{"formula": "ordered PbS₀.₅Se₀.₅", "sg": "No. 166", "xc": "SevenNet-l3i5 (machine-learned potential)", "volume [Å³ per atom]": 28.6}
{"formula": "Ni₃Fe₄Pd₂Co₃", "sg": "No. 150", "xc": "EAM (force field)", "volume [Å³ per atom]": 12.0}
{"formula": "chalcopyrite GaP₀.₅As₀.₅", "sg": "No. 122", "xc": "LDA", "volume [Å³ per atom]": 21.2}
{"formula": "ZrGeTe", "sg": "P4/nmm", "xc": "SevenNet-0 (machine-learned potential)", "volume [Å³ per atom]": 22.5, "measured": "volume = 21.42 Å³/atom (diffraction)"}
{"formula": "TaTi₂C₃", "sg": "No. 71", "xc": "MACE-MPA-0 (machine-learned potential)", "volume [Å³ per atom]": 10.5}
{"formula": "HfRhGe", "sg": "No. 189", "xc": "PBE", "volume [Å³ per atom]": 16.6}
{"formula": "rock salt titanium nitride", "xc": "LDA", "volume [Å³ per atom]": 9.1, "measured": "volume = 9.51 Å³/atom (diffraction)"}
{"formula": "Cu₂Bi₂Al₂S₃Cl₈", "sg": "No. 176", "xc": "PET-OMat-S+D3(BJ) (machine-learned potential)", "volume [Å³ per atom]": 25.0}
{"formula": "WSeTe", "sg": "No. 186", "xc": "PBE+D3(BJ)", "volume [Å³ per atom]": 21.9}
{"formula": "Al₂InNP₂", "sg": "No. 6", "xc": "PBEsol", "volume [Å³ per atom]": 18.2}
{"formula": "TiFe2Ni3O8", "sg": "C2/m", "xc": "CHGNet 0.3.0 (machine-learned potential)", "volume [Å³ per atom]": 11.0}
{"formula": "Pb₂Bi₂Te₅", "sg": "No. 8", "xc": "PBEsol", "volume [Å³ per atom]": 34.8}
{"formula": "calcium cyanamide", "sg": "No. 166", "xc": "MACE-MPA-0 (machine-learned potential)", "volume [Å³ per atom]": 15.1, "measured": "volume = 14.54 Å³/atom (diffraction)"}
{"formula": "In2GaSe3", "sg": "Cm", "xc": "PET-OMat-S+D3(BJ) (machine-learned potential)", "volume [Å³ per atom]": 27.6}
{"formula": "ReSb₄", "sg": "No. 2", "xc": "PBEsol", "volume [Å³ per atom]": 26.0}
{"formula": "ordered In₀.₅Ga₀.₅As₀.₅Sb₀.₅", "sg": "No. 156", "xc": "PET-OMAD-S (machine-learned potential)", "volume [Å³ per atom]": 28.5}